Calculations on Mn2CrGeS6 [R3] with optB88-vdW yield a net magnetic moment of 0.60 μB per atom.
As measured, C18H4F4N4S4 (P-1) has a volume of 12.15 Å³/atom (93 K, diffraction). With r2SCAN+D3(BJ), we obtain for C18H4F4N4S4 [P-1] a volume of 12.0 Å³ per atom.
Calculations on Sr2CaPBi [P4/mmm] with HSE06 hybrid DFT yield a calculated smallest direct gap of 0.314 eV.
Calculations on tetragonal Sc-Pd-Zn compound Sc$_{4}$Pd$_{3}$Zn [P4/mmm] with MACE-MPA-0 (machine-learned potential) yield an elastic constant C44 of 41.97 GPa, a Poisson's ratio (Hill average) of 0.317, a longitudinal speed of sound in a polycrystal of 4.615 km/s, a transverse speed of sound in a polycrystal of 2.387 km/s and an elastic Debye temperature of 302.1 K.
Calculations on C3H2F6O4S2 [P21] (at 1 GPa) with sX-LDA yield a calculated smallest direct gap of 7.044 eV.
Calculations on V3Co2 [C2/c] with r2SCAN+rVV10 yield a volume of 11.8 Å³ per atom.
Calculations on hexagonal CsHF$_{2}$ [P6$_{3}$/mmc] with SevenNet-0 (machine-learned potential) yield a shear modulus (Hill average) of 2.11 GPa, a Young's modulus (Hill average) of 6.07 GPa, an elastic constant C11 of 24.14 GPa, an elastic constant C12 of 13.10 GPa, an elastic constant C13 of 12.14 GPa and an elastic constant C33 of 22.74 GPa.
When Fe (Im-3m) is measured, the volume is 11.77 Å³/atom (300 K, diffraction). With GGA-PBEsol, we obtain for hcp Fe (parallel spins) a volume of 9.8 Å³ per atom.
Experimentally, CuAl0.5Ga0.5Se2 (alloy) has a band gap of 2.21 eV (single crystal, 10 K, from A exciton series, wavelength-modulated reflectivity). Calculations on orthorhombic copper gallium aluminum selenide (Cu$_{2}$GaAlSe$_{4}$) [Aem2] with LC-ωPBE yield a calculated band gap of 5.48 eV.
With r2SCAN+rVV10, we obtain for C10H3Br2Cl2IN2 [P1] (at 1 GPa) (remark: doubtful) a mean electron effective mass of 3.21 electron masses.
Calculations on tetragonal C$_{4}$H$_{8}$I$_{4}$Sn [P$\bar{4}$2$_{1}$c] ((110) biaxial strain, ε = +1.5%) with PBEsol+D3(BJ) yield a calculated band gap of 3.06 eV.
Calculations on rhombohedral Cd$_{2}$Sn$_{2}$SeTe$_{3}$ [R$\bar{3}$m] with GGA-PBEsol yield a formation energy of -0.31 eV per atom.
Calculations on hexagonal niobium telluride (NbTe) [P6$_{3}$/mmc] with DFT-LDA yield a density of states within about 0.2 eV of the Fermi level of 0.703 states/eV per atom and a mean Fermi velocity of 4.651 10⁵ m/s.
With PET-MAD-S 1.6 (machine-learned potential), we obtain for tetragonal tin silicide (SnSi$_{4}$) [I4$_{1}$/amd] an elastic constant C44 of 53.37 GPa, a Poisson's ratio (Hill average) of 0.260, a Vickers hardness (empirical estimate) of 6.492 GPa, a longitudinal speed of sound in a polycrystal of 6.271 km/s, a transverse speed of sound in a polycrystal of 3.574 km/s and an elastic Debye temperature of 417.1 K.
With GGA-PBEsol, we obtain for rhombohedral zinc hafnium oxide (ZnHfO$_{3}$) [R3c] a volume of 11.4 Å³ per atom.
With GGA-PBEsol, we obtain for rhombohedral tungsten hafnium carbide (W$_{2}$Hf$_{3}$C$_{5}$) [R$\bar{3}$m] a formation energy of -0.57 eV per atom.
Calculations on trigonal cadmium lead zinc selenide (CdPb$_{3}$Zn$_{4}$Se$_{8}$) [P3m1] with CAM-B3LYP+SOC yield a calculated smallest direct gap of 2.723 eV.
With GGA-PBEsol, we obtain for monoclinic cadmium manganese sulfide (CdMnS$_{2}$) [Cm] ((100) biaxial strain, ε = +0.5%) a lattice constant a of 6.803 Å, a lattice constant b of 4.028 Å, a lattice constant c of 6.943 Å, a density of 4.283 g/cm³, a mean distance to the nearest neighbour of 2.394 Å and a shortest distance from Cd to its first shell of neighbours of 2.501 Å.
With MACE-MPA-0 (machine-learned potential), we obtain for rhombohedral Pb$_{7}$Se$_{3}$Te$_{4}$ [R$\bar{3}$m] (R$\bar{3}$m ordered phase, 43% dissimilar pairs) a bulk modulus of 41 GPa.
With PET-OMat-S (machine-learned potential), we obtain for orthorhombic magnesium cadmium mercury telluride (MgCd$_{2}$Hg$_{2}$Te$_{5}$) [Imm2] a formation energy of -0.42 eV per atom.
Calculations on tetragonal barium magnesium zinc phosphide (BaMgZn$_{5}$P$_{2}$) [P4/mmm] with MACE-MPA-0 (machine-learned potential) yield a volume of 19.3 Å³ per atom.
Calculations on monoclinic C$_{6}$H$_{4}$ClNO [P2$_{1}$] with r2SCAN+D3(BJ) yield a lattice constant a of 7.208 Å, a lattice constant b of 3.736 Å, a lattice constant c of 11.40 Å, a density of 1.571 g/cm³, a mean distance to the nearest neighbour of 1.200 Å and a β of the conventional cell of 102.9 °.
Calculations on Ta2Mn3Al [Cmmm] (on the lattice of V2Mn3Al) with r2SCAN meta-GGA yield a mean distance to the nearest neighbour of 2.588 Å and a mean distance from the Ta site to its 8 nearest neighbours of 2.611 Å.
With HISS, we obtain for tetragonal barium calcium manganese oxide (BaCaMnO$_{4}$) [I4mm] a net magnetic moment of 0.00 μB per atom.